BiAsO4 [I41/a, tetragonal], under biaxial strain of -2% in the (001) plane / PBE / mh* (harmonic average over directions) 0.988 mₑ / E_strained − E_unstrained 7.945 meV/atom / half-trace of the in-plane stress tensor (compression negative) -4.763 GPa
Ge2SbGaS5 [P3m1, trigonal] / rev-vdW-DF2 / mean atomic volume 20.7 Å³ per atom
Li2HfCoP2 [P-4m2, tetragonal] / PET-OMat-S (machine-learned potential) / C44 23.76 GPa
Ge13Sn3 [Cm, monoclinic] / PBE / DOS within ~0.4 eV of EF 0.080 states/eV per atom
Zr3Cl4F2, isolated sheet / PBEsol / length of lattice vector a 5.609 Å / mean NN distance 2.392 Å / thickness d from the bottommost to the topmost atom 3.564 Å / distance from chlorine to the closest atom in its first coordination shell 2.576 Å / first-shell Cl bond distance (max.) 2.582 Å
InGaAlSb3 [Imm2, orthorhombic], under biaxial strain of +2% in the (100) plane / PBEsol / length of lattice vector a 4.378 Å / cell length b 4.525 Å / lattice constant c 19.16 Å / volumetric mass density 5.048 g cm⁻³ / mean NN distance 2.713 Å / distance from aluminum to the closest atom in its first coordination shell 2.696 Å
FeCo2Ni [P4mm, tetragonal] / EAM (force field) (remark: without LO-TO splitting) / highest phonon wavenumber at q = 0 (without LO–TO splitting) 312 1/cm
MgZn2O3 [Pmm2, orthorhombic] / PBE / length of lattice vector a 3.275 Å / cell length b 9.808 Å / lattice constant c 4.583 Å / volumetric mass density 4.581 g cm⁻³ / mean NN distance 1.992 Å
GaAlO3 [R3c, rhombohedral] / PBE (remark: doubtful: it includes the strain energy of another functional's geometry) / energy difference ΔE with respect to the R32 arrangement having 71% dissimilar-atom pairs -11.28 meV/atom
GaAs [Fm-3m], on the lattice of InAs / LDA / calculated electronic band gap 0.00 eV [expt.: unstrained GaAs (F-43m): band gap = 1.35 eV (direct)]
InN / GFN1-xTB (tight binding) / C44 22.83 GPa / isotropic Poisson ratio (VRH) 0.335 / empirical-model Hv 4.312 GPa / longitudinal sound speed in the polycrystalline material 4.326 km s⁻¹ / polycrystalline transverse sound velocity 2.156 km s⁻¹ / Debye temperature derived from elastic moduli 277.9 K [expt.: Knoop hardness = 1140 kgf/mm², or 11.18 GPa (wurtzite), Debye temperature = 660 K (calorimetric, fit over narrow temperature range, heat capacity Debye fit); InN (P63mc): C44 = 55 GPa (film, grazing-incidence inelastic x-ray scattering)]
In4PAs2Sb [Cm, monoclinic] / PET-MAD-S 1.6+D3(BJ) (machine-learned potential) / Debye temperature derived from elastic moduli 228.2 K
Sr2HfRuO6 [I4/m, tetragonal], under biaxial strain of -1% in the (100) plane / MACE-MPA-0 (machine-learned potential) / E_strained − E_unstrained 2.215 meV/atom / half-trace of the in-plane stress tensor (compression negative) -2.700 GPa
TaNbN2 [C2, monoclinic], under biaxial strain of -1% in the (010) plane / PET-MAD-S 1.6 (machine-learned potential) / mean atomic volume 11.3 Å³ per atom
Sn3Ge4SeTe6 [Cm], -1% biaxial strain in the (001) plane / HSE06 / calculated electronic band gap 0.45 eV
Ti6Co3Al7 [Pmm2], +3.6% shear strain between [100] and [010] / PBE / DOS within ~0.4 eV of EF 0.916 states/eV per atom / spin polarization near the Fermi level 1.39 % / maximum spin magnetic moment on a single atom 0.325 μB / E_strained − E_unstrained 6.067 meV/atom / τ_shear 3.650 GPa
HfO2 [C2/m], -0.8% biaxial strain in the (100) plane / r²SCAN (remark: doubtful) / mh* (harmonic average over directions) 3.834 mₑ
SrCd2Ag [P4/mmm, tetragonal] / PBEsol / mean atomic volume 23.9 Å³ per atom
CeOTe [F-43m, cubic] / PBEsol (remark: without LO-TO splitting) / highest phonon wavenumber at q = 0 (without LO–TO splitting) 187 1/cm
Zr5TaC4 [P3m1] / r2SCAN+rVV10 / calculated electronic band gap 0.00 eV
SrNi3Pb4O12 [R3, rhombohedral] / r²SCAN / total magnetic moment per atom 0.30 Bohr magnetons per atom
CaGd2NdSi8 [P-4m2] / PBE+U / length of lattice vector a 4.259 Å / lattice constant c 13.43 Å
Sr3NbHf2O9 [P4/mmm], on the lattice of Sr3NbTi2O9 / PBE / mean NN distance 2.153 Å / average Hf-site bond length (6 nearest neighbors) 1.998 Å
B3 ZnO / HSE06+D3(BJ) / calculated electronic band gap 2.36 eV [expt.: band gap = 3.27 eV (zinc blende)]